DFT results

When NaTlZnS₂ (C2/m) (with the lattice vectors of NaTlCdS₂) is calculated with evGW0@PBEsol, the calculated bandgap energy is 2.30 eV.
When PdNiF₆ (R3̄) (applied [0001]–[112̄0] shear of +0.75%) is calculated with r²SCAN, the calculated bandgap energy is 1.42 eV.
When IrGaO₄ (Cmmm) is calculated with r²SCAN, the calculated bandgap energy is 0.00 eV.
We ran r2SCANh on K6B2Sb3As (P1) and found that its calculated bandgap energy is 1.87 eV.
When SrInAlGe2 (P3m1) is calculated with HSE12s+SOC, the calculated bandgap energy is 0.00 eV.
We ran HSE06 on NbIrCo₂ (P4/mmm) (-0.8% (110) biaxial strain) and found that its calculated bandgap energy is 0.00 eV.
We ran PBEsol+DMFT on CaTi₂Cu₃ (P4/mmm) and found that its calculated bandgap energy is 0.00 eV.
We ran HSE06 on alpha-GeSe (-1.5% (001) biaxial strain) and found that its calculated bandgap energy is 1.28 eV. Experiment gives unstrained GeSe (Pnma) a band gap of 1.2 eV (optical).